Task: estimate the HSE06 hybrid DFT result for double perovskite Ba<sub>2</sub>InTaO<sub>6</sub>.
Answer: formation energy per atom -2.77 eV/atom

Q: What does r2SCAN meta-GGA give for orthorhombic Ca<sub>2</sub>Ru<sub>3</sub>Ir<sub>2</sub>B<sub>4</sub> (No. 69)?
A: The volume is 13.8 A^3/atom.

Task: estimate the r2SCANh result for brunogeierite (Fe<sub>2</sub>GeO<sub>4</sub>).
Answer: calculated minimum direct energy gap 1.78 eV, theoretical density 5.59 g/cc and decomposition energy ΔE<sub>d</sub> (compound minus competing phases) 7 meV per atom
In the lab, it shows an optical gap of 2.3 eV (spinel, single crystal, approximate, optical absorption edge) and a density of 5.55 g/cm³ (spinel).

Task: estimate the HSE06 hybrid DFT result for trigonal Pb<sub>3</sub>Ga<sub>3</sub>SbSi<sub>2</sub>O<sub>14</sub> (No. 150).
Answer: magnetic moment 0.00 Bohr magnetons per atom

Q: What does r2SCAN+U+rVV10 give for triclinic Ca<sub>4</sub>Fe<sub>9</sub>O<sub>17</sub> (No. 1)?
A: The volume is 11.7 A^3/atom.

Task: estimate the an optimally tuned hybrid with spin-orbit coupling result for chalcopyrite CdSiP<sub>2</sub>.
Answer: calculated bandgap 2.10 eV
Experimentally, it has a band gap of 2.2 eV.

Task: estimate the AMSET without the carriers' screening of phonons (r2SCAN's bands fitted to HSE06's, without spin-orbit coupling) result for hexagonal SrZnOSe (No. 186) (temperature: 600, bands: hse06, carriers: holes, doping: 19).
Answer: Seebeck coefficient calculated with AMSET at 600 K and a hole concentration of 10¹⁹ cm⁻³ 452 uV/K, p-type PF_max (AMSET, 600 K) 6.3 μW/(cm K²), AMSET best-axis power factor S²σ at optimal hole doping at 600 K 8.7 μW/(cm K²), thermoelectric power factor (PF) anisotropy ratio, best/worst axis, with hole doping optimized for the best axis (AMSET, T = 600 K) 5.7 and p-type zT_max at 600 K for an assumed κ<sub>lat</sub> 0.29

Q: What does r2SCAN meta-GGA give for KAlF4 (P21/m)?
A: The a-axis lattice thermal conductivity at 300 K (r2SCAN, phonon BTE) is 1.72 W/(m·K), the BTE-calculated b-direction phonon thermal conductivity κ<sub>ph</sub> at 300 K in r2SCAN is 5.09 W/(m·K), the c-axis lattice thermal conductivity at 300 K from the Boltzmann transport equation with r2SCAN is 4.14 W/(m·K), the cutoff MFP giving half of the total lattice thermal conductivity at 300 K by the BTE with the r2SCAN meta-GGA is 3.3 nm, the isotropic average of the lattice thermal conductivity tensor at 300 K without isotopic disorder (phonon Boltzmann equation, r2SCAN meta-GGA) is 3.58 W/(m·K) and the four-phonon contribution to the total scattering rate of heat-carrying phonons at 300 K (BTE, r2SCAN) is 14.6 %.

Q: What does r2SCAN meta-GGA give for orthorhombic Zr<sub>4</sub>CuO<sub>2</sub> (No. 63)?
A: The lowest principal value of ρ<sub>e</sub>-ph at 300 K from the r2SCAN functional is 40.51 μΩ-cm.

Q: What does r2SCAN meta-GGA give for CdPb7 (Fm-3m)?
A: The volume is 30.2 A^3/atom.

Q: What does an independent-particle absorption spectrum (r2SCAN, shifted to HSE06's gap) give for triclinic Mg<sub>3</sub>Ru<sub>2</sub>O<sub>9</sub> (No. 2)?
A: The calculated absorption onset offset E<sub>onset</sub> − E<sub>g</sub> is 0.00 eV, the Δn(589 nm) is 0.716 and the real refractive index (589 nm) is 2.42.

Task: estimate the r2SCAN meta-GGA result for orthorhombic BaSbTe<sub>3</sub> (No. 19).
Answer: formation energy per atom -0.93 eV/atom

Task: estimate the r2SCAN+U with the gap of HSE06, with independent particles result for CuFeO3 (R-3).
Answer: imaginary refractive index k of the film at 193 nm 1.41 and optical constant n of the film at a wavelength of 193 nm 1.37

Task: estimate the HSE06 hybrid DFT result for monoclinic Cu<sub>2</sub>CdGeTeS<sub>3</sub> (No. 8).
Answer: calculated bandgap 1.21 eV

Q: What does HSE06 hybrid DFT give for CaAl2Si2-type BaMg<sub>2</sub>As<sub>2</sub>?
A: The calculated bandgap is 1.67 eV.

Q: What does Eliashberg theory (on r2SCAN's linear response, with PBEsol's spin-orbit correction) give for rhombohedral Ta<sub>8</sub>Ru (No. 148) (spin-orbit: if heavy)?
A: The superconducting T<sub>c</sub> within the isotropic approximation to Eliashberg theory is 2.8 K, the anisotropic Eliashberg Tc with the r2SCAN functional (incl. SOC correction, if any) is 2.9 K, the λ<sub>ep</sub> is 0.63, the logarithmic average phonon frequency ω<sub>log</sub> in r2SCAN, including any spin-orbit correction is 13.8 meV, the electronic heat capacity coefficient calculated with r2SCAN, after any correction for spin-orbit interaction is 34.11 mJ/(mol K²) and the clean-limit London penetration depth (r2SCAN, with any spin-orbit correction) is 50 nm.

Task: estimate the r2SCAN meta-GGA result for tetragonal MnPd<sub>4</sub>Au<sub>3</sub> (No. 139).
Answer: average interband ε<sub>2</sub> from 800 to 2500 nm 34.2, volume-normalized absorption cross-section of a small spherical particle in water, averaged over λ = 700–1350 nm 5.1 μm² per μm³ and volume-normalized absorption cross-section of a small spherical particle in water, averaged over λ = 400–700 nm 16.9 μm² per μm³

Q: What does r2SCAN meta-GGA give for tetragonal BaTe<sub>3</sub> (No. 113)?
A: The a-axis lattice thermal conductivity at 300 K (r2SCAN, phonon BTE) is 0.59 W/(m·K), the BTE-calculated b-direction phonon thermal conductivity κ<sub>ph</sub> at 300 K in r2SCAN is 0.59 W/(m·K), the c-axis lattice thermal conductivity at 300 K from the Boltzmann transport equation with r2SCAN is 0.69 W/(m·K), the cutoff MFP giving half of the total lattice thermal conductivity at 300 K by the BTE with the r2SCAN meta-GGA is 7.1 nm, the isotropic average of the lattice thermal conductivity tensor at 300 K without isotopic disorder (phonon Boltzmann equation, r2SCAN meta-GGA) is 0.62 W/(m·K) and the four-phonon contribution to the total scattering rate of heat-carrying phonons at 300 K (BTE, r2SCAN) is 10.2 %.

Task: estimate the r2SCAN meta-GGA result for tetragonal ScB<sub>4</sub> (No. 127).
Answer: magnetic moment 0.00 Bohr magnetons per atom

Task: estimate the r2SCAN meta-GGA result for monoclinic CsBiO<sub>2</sub> (No. 15).
Answer: formation energy per atom -1.45 eV/atom

Task: estimate the HSEsol result for CuCd2GaTe4 (I-42m).
Answer: formation energy per atom -0.45 eV/atom

Q: What does r2SCAN+rVV10, harmonic give for orthorhombic Sc<sub>3</sub>Ag<sub>4</sub>Zn<sub>2</sub> (No. 66)?
A: The r2SCAN frequency of the softest cell-doubling mode (imaginary shown as negative) is 26 cm-1, the ω<sub>max</sub>(Γ) (r2SCAN, no LO-TO splitting) is 267 cm-1, the r2SCAN frequency of the lowest optical mode at Γ (negative values denote imaginary frequencies) is 56 cm-1, the phonon DOS centroid (r2SCAN) is 136 cm-1, the zero-point energy (r2SCAN) is 25.2 meV per atom and the ω<sub>upper</sub>/ω<sub>lower</sub> of the lowest phonon gap (r2SCAN, 1 if none) is 1.

Task: estimate the r2SCAN+U result for rhombohedral LaCuO<sub>3</sub>.
Answer: thermal-conductivity-weighted median phonon mean free path Λ<sub>50</sub> at 300 K (Boltzmann transport, r2SCAN with Hubbard U) 2.8 nm and relative weight of four-phonon processes in the scattering of heat-conducting phonons at 300 K (r2SCAN+U Boltzmann transport) 15.0 %

Q: What does r2SCAN meta-GGA give for monoclinic Sr<sub>8</sub>Ga<sub>8</sub>O<sub>19</sub> (No. 8)?
A: The formation energy per atom is -2.51 eV/atom.